We ran r²SCAN on Pb3Pd9Na8 (space group Cmm2) and found that its mean atomic volume is 21 Å³/atom.
When Bi2Eu2Sr2O (space group I4/mmm) is calculated with r²SCAN, the largest local moment is 6.69 Bohr magnetons, the magnetization is 0.76 T, the magnitude of the spin polarisation of the Fermi-level density of states is 100 % and the min(E_non-FM) − EFM is 0.0 meV per magnetic atom.
When IrRuSi2 (space group P21) is calculated with r²SCAN, the mean atomic volume is 13 Å³/atom.
When NbCsN2 (space group Fd-3m) is calculated with r²SCAN, the energy released on O2 uptake is 6.45 eV per molecule and the first-step O2 uptake by mass is 18.9 %.
We ran r²SCAN on V2BiYO8 (space group I-4m2) and found that its magnetic moment per atom is 0.0 μB per atom.
When V2Tc2O9 (space group Immm) is calculated with r²SCAN+U, the calculated smallest direct band-gap energy Eg,dir is 0.54 eV.
We ran r²SCAN+rVV10 on BaCs4Br6 (space group R-3c) and found that its theoretical density is 3.96 g cm⁻³ and its E_coh is 3.44 eV atom⁻¹.
We ran r²SCAN on AlBeNaF6 (space group P-31c) and found that its magnetic moment per atom is 0.0 μB per atom.
We ran r²SCAN+rVV10 on ScRb3Br6 (space group Fm-3m) and found that its mean atomic volume is 39 Å³/atom.
We ran PBE on Li2CuAl3 (space group P63/mmc) and found that its formation energy is -0.2 eV atom⁻¹.
We ran PBE force theorem, Monte Carlo on Bi3Mn4Sb (space group P-6m2) (transition: Curie) and found that its Curie temperature from the magnetic force theorem is 599 K.
When TaThBiO6 (space group Pc) (ISPIN = 1) is calculated with r²SCAN, the mean atomic volume is 14 Å³/atom.
When CsVTe2 (space group C2/c) is calculated with r²SCAN+rVV10 (remark: the magnetic order is undecided), the largest local moment is 1.98 Bohr magnetons, the magnetization is 0.15 T and the min(E_non-FM) − EFM is 1 meV per magnetic atom.
When SnHgYb (space group P63mc) is calculated with r²SCAN, the theoretical density is 10.60 g cm⁻³, the E_compound − E_competing phases is -41 meV per atom, the E_coh is 2.50 eV atom⁻¹ and the density of states at the Fermi level is 0.23 per eV per atom.
When ScLaSe3 (space group Pnma) is calculated with r²SCAN+rVV10, the magnetic moment per atom is 0.0 μB per atom.
When CaBeCO3F2 (space group Pm) is calculated with r²SCAN, the theoretical density is 2.68 g cm⁻³ and the E_coh is 5.83 eV atom⁻¹.
When VBr2 (space group R-3m) is calculated with HSE06, the calculated smallest direct band-gap energy Eg,dir is 4.11 eV.
When TcAg2I6 (space group R-3) (transition: Néel) is calculated with r²SCAN linear response, the Curie-Weiss temperature from linear response is -134 K.
When LiSi2Sb3 (space group Imm2) is calculated with HSEsol, the formation energy is 0.0 eV atom⁻¹.
When Mg4SrS5 (space group R-3m) is calculated with r²SCAN, the theoretical density is 2.95 g cm⁻³, the E_compound − E_competing phases is 58 meV per atom and the E_coh is 4.12 eV atom⁻¹.
We ran HSE06 on α-PdCl2 and found that its calculated smallest direct band-gap energy Eg,dir is 2.80 eV.
We ran derived from a Pourbaix diagram (r²SCAN+U, with tabulated energies of ions and oxides) on Co2CuO4 (space group I41/amd) and found that its max. ΔG_pbx per Co atom (pH 14, 0.6 to 1.5 V) is 0.29 eV.
We ran HSE06 on Bi2RbBrF6 (space group C2/m) and found that its calculated smallest direct band-gap energy Eg,dir is 5.20 eV.
As measured, PbAl2O4 (Ama2) has a volume of 14.14 Å³/atom (diffraction). We ran PBE on PbAl2O4 (space group Ama2) and found that its mean atomic volume is 15 Å³/atom.
We ran r²SCAN+rVV10 on kusachiite (CuBi2O4) and found that its elastic shear modulus is 29 GPa and its Young's modulus is 76 GPa.
We ran a study of an altermagnet's splitting in HSE06 (with r²SCAN+U's k-mesh correction) on Fe2AsO4Cl (space group I41/a) (remark: from a coarse k-mesh) and found that its average altermagnetic splitting ⟨ΔE⟩ from HSE06 is 0.213 eV.
When MnNa2H2O (space group R3m) is calculated with r²SCAN, the mean atomic volume is 12 Å³/atom.
When Ir2CrScB2 (space group Cmmm) is calculated with r²SCAN, the formation energy is -0.6 eV atom⁻¹.
We ran r²SCAN+rVV10 on Bi2AgKTe4 (space group R-3m) and found that its mean atomic volume is 33 Å³/atom.
When TlRb2Sb (space group Fm-3m) is calculated with r²SCAN+rVV10, the elastic shear modulus is 8 GPa and the Young's modulus is 22 GPa.
When TiKCl3 (space group Pnma) is calculated with r²SCAN, the largest local moment is 1.39 Bohr magnetons, the magnetization is 0.00 T and the min(E_non-FM) − EFM is -156 meV per magnetic atom.
We ran r²SCAN on zircon-type EuAsO4 (remark: the magnetic order is undecided) and found that its magnetic moment per atom is 1.0 μB per atom.